Crystal, Space group, Case, Method, Remark, Result, experimental value
SeZr, "P4/nmm, no. 129", -, DFT (PBEsol), -, lowest zone-centre optic mode frequency (negative when imaginary) 67.57 cm⁻¹, -
ZnBeSe2, I-42d, -, hybrid DFT (HSE06), -, calculated min. direct gap 3.608 eV, -
CsSe4TlY2, "P-6m2, no. 187", -, MS-B86bl, -, hole effective mass m_h* harmonically averaged over directions 0.792 m0, -
CuGa2Ti, "C2/m, no. 12", -, DFT (r2SCAN), -, N(E) within ~0.4 eV of E_F 0.401 states/eV per atom; highest zone-center phonon frequency of the computed cell 304.1 cm⁻¹, -
β-MoNi4, -, -1.5% biaxial strain in the (001) plane, revTPSS, -, calculated E_g 0.00 eV, "unstrained MoNi4 (I4/m): band gap = 0 eV (metallic, no gap)"
AuLa2Zn, "Pm, no. 6", -, r2SCAN+SOC, doubtful: it includes the strain energy of another functional's geometry, formation enthalpy -0.60 eV/atom, -
AlPtTi6, "Pm-3, no. 200", -, PET-MAD-S 1.6 (machine-learned potential), -, formation enthalpy -0.46 eV/atom, -
NbPt5, "P2/m, no. 10", -, hybrid DFT (HSE06), -, average volume per atom 15.4 Å^3/atom, -
FOSb, "P21, no. 4", -, rVV10, -, calculated E_g 2.81 eV, -
CGaOY, "R-3m, no. 166", -4.5% uniaxial strain along [1-100], DFT (PBEsol), -, E(ε) − E(0) 24.18 meV/atom; uniaxial stress σ (positive in tension) -12.83 GPa, -
Cu3S3TaTe, "R3m, no. 160", -, hybrid DFT (HSE06), -, formation enthalpy -0.68 eV/atom, -
AlCuIn4S8, "P-42m, no. 111", -, DFT (r2SCAN), doubtful, hole effective mass m_h* harmonically averaged over directions 2.356 m0, -
CuRbSe2Zn, "Cmme, no. 67", -, HLE17, -, CBM effective mass 0.32 m0, -
GaTaO4, F-43m, -, PET-OMAD-S (machine-learned potential), without LO-TO splitting, highest-frequency Γ mode without LO–TO splitting 1039 cm⁻¹, -
Al3BaCu2, "P6/mmm, no. 191", -, PET-OMAD-S (machine-learned potential), -, B_0 72 GPa, -
As2Ca, "P21/m, no. 11", -, hybrid DFT (HSE06), "doubtful: differences from other cells or methods may come from unequal k-meshes, smearings or other settings", lowest zone-centre optic mode frequency (negative when imaginary) 75.60 cm⁻¹, -
H2ILu, "R-3m, no. 166", -, optPBE-vdW, -, average volume per atom 17.3 Å^3/atom, -
AlAsPSc, "R3m, no. 160", -, hybrid DFT (HSE06), -, average volume per atom 24.5 Å^3/atom, -
Sr2IrZn, R3m, -, DFT (r2SCAN), -, average volume per atom 32.7 Å^3/atom, -
MgCd3SeTe3, P3m1, -, DFT (PBEsol), without LO-TO splitting, highest-frequency Γ mode without LO–TO splitting 262 cm⁻¹, -
BiGeO5Sb, "Cm, no. 8", "+2.4% uniaxial strain along [001], other dimensions held", DFT (PBEsol), -, calculated E_g 2.16 eV, -
CsMgSb, "P4/nmm, no. 129", -, DD-r2SCANH, -, calculated E_g 1.70 eV, -
MoIr5, Cmmm, -, hybrid DFT (HSE06), -, average volume per atom 14.2 Å^3/atom, -
ordered ZnS0.25Se0.25Te0.5, "I-42m, no. 121", -, DFT (PBEsol), -, formation enthalpy -0.53 eV/atom, -